Simulation summary

Task: estimate the r²SCAN, harmonic result for LiB (space group P6<sub>3</sub>/mmc).
Answer: lowest optical phonon frequency ω<sub>opt</sub>(Γ) in r2SCAN (< 0 if imaginary) 101 cm⁻¹, frequency of the top phonon branch at Γ at the r2SCAN level, ignoring LO-TO splitting 1397 cm⁻¹, softest cell-doubling zone-boundary phonon in r2SCAN (imaginary frequencies given as negative) 61 cm⁻¹, frequency of the most unstable phonon mode from r2SCAN (negative, or 0 if all modes are stable) 0 cm⁻¹, ω<sub>max</sub> (r2SCAN) 1442 cm⁻¹ and mode-averaged phonon frequency ω<sub>avg</sub> from the r2SCAN meta-GGA 460 cm⁻¹

Task: estimate the r²SCAN, harmonic result for Be<sub>2</sub>NiCo (space group Fm-3m).
Answer: lowest optical phonon frequency ω<sub>opt</sub>(Γ) in r2SCAN (< 0 if imaginary) 299 cm⁻¹, frequency of the top phonon branch at Γ at the r2SCAN level, ignoring LO-TO splitting 531 cm⁻¹, softest cell-doubling zone-boundary phonon in r2SCAN (imaginary frequencies given as negative) 186 cm⁻¹, frequency of the most unstable phonon mode from r2SCAN (negative, or 0 if all modes are stable) 0 cm⁻¹, ω<sub>max</sub> (r2SCAN) 543 cm⁻¹ and mode-averaged phonon frequency ω<sub>avg</sub> from the r2SCAN meta-GGA 371 cm⁻¹

Task: estimate the harmonic phonons (r²SCAN, with PBEsol's Born charges) result for monoclinic CuF<sub>2</sub>.
Answer: lowest optical phonon frequency ω<sub>opt</sub>(Γ) in r2SCAN (< 0 if imaginary) 67 cm⁻¹, frequency of the top phonon branch at Γ at the r2SCAN level, ignoring LO-TO splitting 538 cm⁻¹, softest cell-doubling zone-boundary phonon in r2SCAN (imaginary frequencies given as negative) 71 cm⁻¹, frequency of the most unstable phonon mode from r2SCAN (negative, or 0 if all modes are stable) 0 cm⁻¹, ω<sub>max</sub> (r2SCAN) 562 cm⁻¹ and mode-averaged phonon frequency ω<sub>avg</sub> from the r2SCAN meta-GGA 270 cm⁻¹

Q: What does r²SCAN, harmonic give for chalcopyrite AgGaSe2 (space group I-42d) (element: Ag)?
A: The lowest optical phonon frequency ω<sub>opt</sub>(Γ) in r2SCAN (< 0 if imaginary) is 25 cm⁻¹, the frequency of the top phonon branch at Γ at the r2SCAN level, ignoring LO-TO splitting is 240 cm⁻¹, the softest cell-doubling zone-boundary phonon in r2SCAN (imaginary frequencies given as negative) is 26 cm⁻¹, the frequency of the most unstable phonon mode from r2SCAN (negative, or 0 if all modes are stable) is 0 cm⁻¹, the ω<sub>max</sub> (r2SCAN) is 263 cm⁻¹ and the mode-averaged phonon frequency ω<sub>avg</sub> from the r2SCAN meta-GGA is 138 cm⁻¹.
Experiment gives AgGaSe2 (I-42d) a highest zone-centre phonon of 254.8 cm⁻¹ (Raman scattering).

Q: What does r²SCAN+rVV10, harmonic give for ZnLi<sub>2</sub>GeO<sub>4</sub> (space group Pc) (element: Ge)?
A: The lowest optical phonon frequency ω<sub>opt</sub>(Γ) in r2SCAN (< 0 if imaginary) is 115 cm⁻¹, the frequency of the top phonon branch at Γ at the r2SCAN level, ignoring LO-TO splitting is 755 cm⁻¹, the softest cell-doubling zone-boundary phonon in r2SCAN (imaginary frequencies given as negative) is 75 cm⁻¹, the frequency of the most unstable phonon mode from r2SCAN (negative, or 0 if all modes are stable) is 0 cm⁻¹, the ω<sub>max</sub> (r2SCAN) is 818 cm⁻¹ and the mode-averaged phonon frequency ω<sub>avg</sub> from the r2SCAN meta-GGA is 405 cm⁻¹.

Task: estimate the r²SCAN, harmonic result for AuPd<sub>2</sub> (space group Pnma) (element: Au).
Answer: lowest optical phonon frequency ω<sub>opt</sub>(Γ) in r2SCAN (< 0 if imaginary) 49 cm⁻¹, frequency of the top phonon branch at Γ at the r2SCAN level, ignoring LO-TO splitting 193 cm⁻¹, softest cell-doubling zone-boundary phonon in r2SCAN (imaginary frequencies given as negative) 24 cm⁻¹, frequency of the most unstable phonon mode from r2SCAN (negative, or 0 if all modes are stable) 0 cm⁻¹, ω<sub>max</sub> (r2SCAN) 200 cm⁻¹ and mode-averaged phonon frequency ω<sub>avg</sub> from the r2SCAN meta-GGA 125 cm⁻¹

Q: What does r²SCAN, harmonic give for Ni<sub>2</sub>ZnNaO<sub>4</sub> (space group C2/m)?
A: The lowest optical phonon frequency ω<sub>opt</sub>(Γ) in r2SCAN (< 0 if imaginary) is 133 cm⁻¹, the frequency of the top phonon branch at Γ at the r2SCAN level, ignoring LO-TO splitting is 577 cm⁻¹, the softest cell-doubling zone-boundary phonon in r2SCAN (imaginary frequencies given as negative) is 103 cm⁻¹, the frequency of the most unstable phonon mode from r2SCAN (negative, or 0 if all modes are stable) is 0 cm⁻¹, the ω<sub>max</sub> (r2SCAN) is 616 cm⁻¹ and the mode-averaged phonon frequency ω<sub>avg</sub> from the r2SCAN meta-GGA is 327 cm⁻¹.

Task: estimate the r²SCAN, harmonic result for double perovskite TaLuBa<sub>2</sub>O<sub>6</sub>.
Answer: lowest optical phonon frequency ω<sub>opt</sub>(Γ) in r2SCAN (< 0 if imaginary) -7 cm⁻¹, frequency of the top phonon branch at Γ at the r2SCAN level, ignoring LO-TO splitting 825 cm⁻¹, softest cell-doubling zone-boundary phonon in r2SCAN (imaginary frequencies given as negative) 78 cm⁻¹, ω<sub>max</sub> (r2SCAN) 825 cm⁻¹ and r2SCAN octahedral tilt mode frequency (negative if imaginary) -7 cm⁻¹

Q: What does r²SCAN+rVV10, harmonic give for KBr<sub>2</sub>Cl (space group C2/m)?
A: The lowest optical phonon frequency ω<sub>opt</sub>(Γ) in r2SCAN (< 0 if imaginary) is 26 cm⁻¹, the frequency of the top phonon branch at Γ at the r2SCAN level, ignoring LO-TO splitting is 246 cm⁻¹, the softest cell-doubling zone-boundary phonon in r2SCAN (imaginary frequencies given as negative) is 16 cm⁻¹, the frequency of the most unstable phonon mode from r2SCAN (negative, or 0 if all modes are stable) is 0 cm⁻¹, the ω<sub>max</sub> (r2SCAN) is 257 cm⁻¹ and the mode-averaged phonon frequency ω<sub>avg</sub> from the r2SCAN meta-GGA is 106 cm⁻¹.

Q: What does r²SCAN, harmonic give for PbPd<sub>2</sub>Ho (space group Fm-3m)?
A: The lowest optical phonon frequency ω<sub>opt</sub>(Γ) in r2SCAN (< 0 if imaginary) is 58 cm⁻¹, the frequency of the top phonon branch at Γ at the r2SCAN level, ignoring LO-TO splitting is 118 cm⁻¹, the softest cell-doubling zone-boundary phonon in r2SCAN (imaginary frequencies given as negative) is 21 cm⁻¹, the frequency of the most unstable phonon mode from r2SCAN (negative, or 0 if all modes are stable) is 0 cm⁻¹, the ω<sub>max</sub> (r2SCAN) is 131 cm⁻¹ and the mode-averaged phonon frequency ω<sub>avg</sub> from the r2SCAN meta-GGA is 82 cm⁻¹.

Q: What does r²SCAN, harmonic give for Cu3In (space group Fm-3m)?
A: The lowest optical phonon frequency ω<sub>opt</sub>(Γ) in r2SCAN (< 0 if imaginary) is 136 cm⁻¹, the frequency of the top phonon branch at Γ at the r2SCAN level, ignoring LO-TO splitting is 196 cm⁻¹, the softest cell-doubling zone-boundary phonon in r2SCAN (imaginary frequencies given as negative) is -36 cm⁻¹, the frequency of the most unstable phonon mode from r2SCAN (negative, or 0 if all modes are stable) is -36 cm⁻¹ and the ω<sub>max</sub> (r2SCAN) is 215 cm⁻¹.

Q: What does r²SCAN+rVV10, harmonic give for BeZnGe<sub>2</sub>N<sub>4</sub> (space group Pc) (element: Ge)?
A: The lowest optical phonon frequency ω<sub>opt</sub>(Γ) in r2SCAN (< 0 if imaginary) is 142 cm⁻¹, the frequency of the top phonon branch at Γ at the r2SCAN level, ignoring LO-TO splitting is 815 cm⁻¹, the softest cell-doubling zone-boundary phonon in r2SCAN (imaginary frequencies given as negative) is 110 cm⁻¹, the frequency of the most unstable phonon mode from r2SCAN (negative, or 0 if all modes are stable) is 0 cm⁻¹, the ω<sub>max</sub> (r2SCAN) is 880 cm⁻¹ and the mode-averaged phonon frequency ω<sub>avg</sub> from the r2SCAN meta-GGA is 478 cm⁻¹.